Simulation summary

HSE06@PBE gives a freestanding sheet of BiSbTe3 (+1.5% uniaxial strain in its plane, at right angles to a shortest lattice vector) an ionization potential of 5.29 eV. PBE gives Bi2NiRu (space group P-3m1) (+0.8% biaxial strain in the (0001) plane) a volume of 20.8 Å³ per atom. PBE gives TiTa (space group Pm-3m) (remark: doubtful: it includes the strain energy of another functional's geometry) an energy of formation of 0.12 eV per atom. optB88-vdW gives IPPbSr (space group R3m) a volume of 34.3 Å³ per atom. PBEsol predicts that C2N2Nb3Ti (space group R3m) (+1.5% uniaxial strain along [11-20]) has a lattice constant c of 30.26 Å, a density of 7.415 g/cm³, a mean distance to the nearest neighbour of 2.165 Å, a shortest distance from N to its first shell of neighbours of 2.186 Å, a longest distance from N to its first shell of neighbours of 2.255 Å and a mean transverse strain of -0.369 %. PBE predicts that CsCl-type InRh has a volume of 17.1 Å³ per atom. In the lab, it shows a volume of 16.32 Å³/atom (diffraction). r²SCAN predicts that NaAuBr2 (space group R-3m) has a calculated smallest direct gap of 1.424 eV. LDA predicts that CoMnNiPd (space group Pmmm) (-3% biaxial strain in the (100) plane, other dimensions held) has a density of states within about 0.2 eV of the Fermi level of 1.508 states/eV per atom, a mean Fermi velocity of 2.129 10⁵ m/s, a spin polarisation near the Fermi level of 8.94 % and a largest spin moment on one atom of 2.807 μB. PBE0 gives rutile-type O2Si a calculated band gap of 8.23 eV. In the lab, it shows an optical gap of 8.75 eV (single crystal, 290 K, optical absorption threshold). PBEsol gives B1 HfN an elastic constant C44 of 122.4 GPa, a Poisson's ratio (Hill average) of 0.257, a longitudinal speed of sound in a polycrystal of 6.062 km/s, a transverse speed of sound in a polycrystal of 3.465 km/s and an elastic Debye temperature of 509.8 K. In experiments on it, the C44 is 150 GPa (295 K, neutron scattering), the Poisson's ratio is 0.25 (cubic) and the Debye temperature is 421 K (B1, calorimetric, computed per mole of metal atoms only, low-temperature specific heat). PBE+D3 predicts that a freestanding sheet of CuTe (+0.5% biaxial strain in its plane) (remark: without LO-TO splitting) has a top optical phonon of 196 cm⁻¹. PBE gives TaSiC2 (space group P3m1) (P3m1 order with 25% unlike pairs) (remark: doubtful: it includes the strain energy of another functional's geometry) an energy relative to the P63mc order of -91.50 meV/atom. PET-OMat-S (machine-learned potential) gives Co4C2AsCl (space group P-6m2) (at 2 GPa) a volume of 10.9 Å³ per atom. HSE06@PBE predicts that Cd3S2Se (space group R3) has a calculated smallest direct gap of 1.732 eV. SevenNet-0 (machine-learned potential) predicts that CGaMo4P2 (space group P-3m1) has an elastic constant C44 of 61.73 GPa, a Poisson's ratio (Hill average) of 0.399, a longitudinal speed of sound in a polycrystal of 6.316 km/s, a transverse speed of sound in a polycrystal of 2.590 km/s and an elastic Debye temperature of 360.5 K. LDA gives ordered Ga0.2Al0.8Sb (space group Imm2) an energy of formation of -0.19 eV per atom. PBE+D3(BJ) predicts that LaNbS4 (space group Cm) (at 0.5 GPa) (remark: doubtful) has a density of states within about 0.2 eV of the Fermi level of 0.324 states/eV per atom. HSE06@PBE gives AsLiN4NaP (space group I-4) (-0.75% uniaxial strain along [001]) a calculated band gap of 5.48 eV. PBEsol gives ordered Ba0.5Sr0.5Hf0.5Zr0.5O3 (space group F-43m) a volume of 14.2 Å³ per atom. PBEsol gives a freestanding sheet of I2La an energy of formation of -1.66 eV per atom. PBE gives ordered Hf0.75Ti0.25O2 (space group P4/mmm) (on the lattice of Hf3ZrO8) a calculated band gap of 1.35 eV. PBEsol gives K2BaSnO4 (space group C2/m) (+3.6% biaxial strain in the (100) plane) an energy relative to the unstrained cell of 19.17 meV/atom and a mean in-plane stress, positive in tension of 4.846 GPa. HSE06@PBE gives ordered In0.25Al0.75Sb (space group Amm2) (-1% uniaxial strain along [001]) a calculated smallest direct gap of 1.391 eV. PBEsol gives Ca2O6SiTi (space group P4/mmm) a shear modulus (Hill average) of 132.0 GPa, a Young's modulus (Hill average) of 325.3 GPa, an elastic constant C11 of 365.2 GPa, an elastic constant C12 of 117.5 GPa and an elastic constant C13 of 117.8 GPa. When Ca2O6SiTi (Fm-3m) is measured, the shear modulus is 109 GPa (ultrasonic interferometry). PBE predicts that InGa3Al2P6 (space group P3m1) has a calculated band gap of 1.12 eV. PET-MAD-S 1.6 (machine-learned potential) predicts that TaNbC2 (space group Imm2) has a shear modulus (Hill average) of 89.74 GPa, a Young's modulus (Hill average) of 238.3 GPa, a Poisson's ratio (Hill average) of 0.328, a longitudinal speed of sound in a polycrystal of 5.743 km/s, a transverse speed of sound in a polycrystal of 2.906 km/s and an elastic Debye temperature of 428.0 K. LDA gives Ta4NbCr3C4 (space group Pm) (remark: doubtful: it includes the strain energy of another functional's geometry) an energy of formation of -0.36 eV per atom. PBE predicts that a freestanding sheet of Ge2Sc2Se5 (-1% biaxial strain in its plane) has an ionization potential of 5.59 eV. PET-OMat-S (machine-learned potential) gives Al10TaTi (space group P312) a bulk modulus of 98 GPa. r2SCAN+D3(BJ) predicts that ordered Hf0.5Ti0.5SeTe (space group P3m1) (-0.5% biaxial strain in the (0001) plane) has an energy relative to the unstrained cell of 0.646 meV/atom and a mean in-plane stress, positive in tension of -0.571 GPa. PBEsol predicts that Ge7Si (space group R3) has a density of states within about 0.2 eV of the Fermi level of 0.168 states/eV per atom. r²SCAN gives Pb3HfZr2Se9 (space group P3m1) a lattice constant a of 7.407 Å, a lattice constant c of 9.431 Å, a density of 6.276 g/cm³, a mean distance to the nearest neighbour of 2.655 Å, a shortest distance from Se to its first shell of neighbours of 2.583 Å and a longest distance from Se to its first shell of neighbours of 2.884 Å.